Simulation summary

[DFT-LDA] C₂BiSbO₆ (R3m, rhombohedral): atomic volume = 12.4 Å3/atom
[SOGGA11] InPtPd₂ (P4/mmm, tetragonal): ΔE_f = -0.41 eV atom⁻¹
[HISS] Ti₂V₂CN₃ (Cmmm, orthorhombic): atomic volume = 8.9 Å3/atom
[HISS] Ti₃Mo₂ (R3̄m, rhombohedral) (remark: without LO-TO splitting): highest optical phonon frequency at Γ = 278 cm⁻¹
[r²SCAN] CaRu₂GeP (Fmm2, orthorhombic): atomic volume = 16.9 Å3/atom
[r²SCAN+D3(BJ)] BiSeBr (R3m) (remark: without LO-TO splitting): highest optical phonon frequency at Γ = 187 cm⁻¹; vs expt.: BiSeBr (Pnma): highest zone-centre phonon = 180 cm⁻¹ (film, Raman)
[GGA-PBEsol] ordered Ba₀.₅Sr₀.₂₅Ca₀.₂₅O₂ (Immm, orthorhombic): atomic volume = 14.6 Å3/atom
[r²SCAN] ReIr₅ (Cmmm, orthorhombic), biaxial ε_∥ = +1.5%, (001) plane: near-Fermi-level density of states (DOS, window half-width ≈ 0.2 eV) = 0.756 states/eV per atom, ΔE vs. the undeformed cell = 12.91 meV/atom, average in-plane stress (tensile positive) = 9.490 GPa
[r²SCAN] niobium(II) oxide (NbO) (Pm3̄m, cubic), uniaxial ε_[111] = +1%, ε_⊥ = 0: frequency of the lowest Γ-point optical mode (negative values denote imaginary frequencies) = 126.7 cm⁻¹
[HSE06+D3(BJ)] C4N6 (Cmce), at 4 GPa: calculated direct gap E_g,dir = 2.766 eV
[GGA-PBEsol] MgCdSeS (I41md): atomic volume = 20.0 Å3/atom
[optB88-vdW] cobalt arsenide sulfide (CoAsS) (Pmn2₁, orthorhombic): atomic volume = 15.1 Å3/atom; vs expt.: CoAsS (Pca21): volume = 14.49 Å³/atom (diffraction)
[GGA-PBEsol] lanthanum lutetium oxide (LaLuO₃) (Pnma, orthorhombic), biaxial ε_∥ = +1%, (001) plane: total (electronic + ionic) dielectric constant = 34.8; vs expt.: unstrained LaLuO3 (perovskite, Pnma): static permittivity = 22 (single crystal)
[PET-OMat-S (machine-learned potential)] CaPdGa₂Ge (I4mm, tetragonal): ΔE_f = -0.60 eV atom⁻¹
[GGA-PBEsol] magnesium orthogermanate (Mg₂GeO₄) (Fd3̄m, cubic) (remark: without LO-TO splitting): highest optical phonon frequency at Γ = 745 cm⁻¹; vs expt.: highest zone-centre phonon = 777 cm⁻¹ (powder, Raman)
[r²SCAN+D4] NaICl2 (C2/c): calculated energy band gap = 1.98 eV